CdZnSeS in R3m, no. 160 | r2SCAN | energy of formation -0.79 eV per atom
LiSnMoF6 in P-31c, no. 163 | r2SCAN+U | energy of formation -2.71 eV per atom
AgInTeSe in I212121 | r2SCAN+D4 | energy of formation -0.42 eV per atom
CsHgInSe3 in C2/c, no. 15 | r2SCAN | energy of formation -0.86 eV per atom
In2GeS in I-42d, no. 122 | HSE06+D3 | energy of formation -0.26 eV per atom
Ba2Ti2NF9 in P-1, no. 2 | r2SCANh | energy of formation -3.73 eV per atom
ordered Zr0.5Ti0.5N in I4_1/amd, no. 141 | r2SCAN | energy of formation -1.87 eV per atom
tetragonal BaCu2S2 | r2SCAN | energy of formation -1.11 eV per atom
Sr2OCl2 in Ibam, no. 72 | r2SCAN | energy of formation -2.91 eV per atom
HfZrAl5Si in Imm2, no. 44 | r2SCAN | energy of formation -0.43 eV per atom
MnAlSi in P4/nmm | r2SCAN | energy of formation -0.28 eV per atom
LaHfN2 in R-3m, no. 166 | r2SCAN | energy of formation -1.78 eV per atom
Nb2Ge in I4/mcm, no. 140 | r2SCAN | energy of formation -0.43 eV per atom
FeBeGe in I4mm, no. 107 | PBEsol | energy of formation -0.18 eV per atom
PrBiO3 in R3c, no. 161 | r2SCAN | energy of formation -2.40 eV per atom
GeSiS3 in P2_1/c, no. 14 | r2SCAN+rVV10 | energy of formation -0.55 eV per atom
Ca2Nb2O7 in Cc, no. 9 | r2SCANh | energy of formation -3.17 eV per atom [experimental value: Ca2Nb2O7 (P21): formation enthalpy -3346 kJ/mol (298.15 K)]
TiRe4N3 in P-6m2, no. 187 | r2SCAN | energy of formation -0.51 eV per atom
Cs2SrSiS4 in P21/c | r2SCAN | energy of formation -1.62 eV per atom
CaCu6O8 in Fm-3m, no. 225 | r2SCAN | energy of formation -1.03 eV per atom
Hf3S4 in R3m, no. 160 | r2SCAN | energy of formation -1.64 eV per atom
NaAu2Tl in Pmma, no. 51 | r2SCAN | energy of formation -0.23 eV per atom
NaZnInWN4 in Pc, no. 7 | HSE06 | energy of formation -0.26 eV per atom
Be2AlPN4 in I-4, no. 82 | HSE06 | energy of formation -1.19 eV per atom
Be2InGa3Sn2As8 in P-4, no. 81 | r2SCAN | energy of formation -0.34 eV per atom
Li6BeO4 in P6_3mc, no. 186 | r2SCAN | energy of formation -2.15 eV per atom
Si2Te3 in C2, no. 5 | HSE06 | energy of formation -0.12 eV per atom [experimental value: Si2Te3 (P-31c): formation enthalpy -18.6 kcal/mol (298 K)]
Rb2KAg9Au6 in Pnma, no. 62 | r2SCAN | energy of formation -0.10 eV per atom
BiGaO3 in R3c, no. 161 | r2SCAN | energy of formation -1.65 eV per atom
BaRe2O6 in Pbam | r2SCAN | energy of formation -2.10 eV per atom
MgIrB in P6_222, no. 180 | r2SCAN | energy of formation -0.50 eV per atom
MgBe2P2 in P-3m1 | r2SCAN+rVV10 | energy of formation -0.58 eV per atom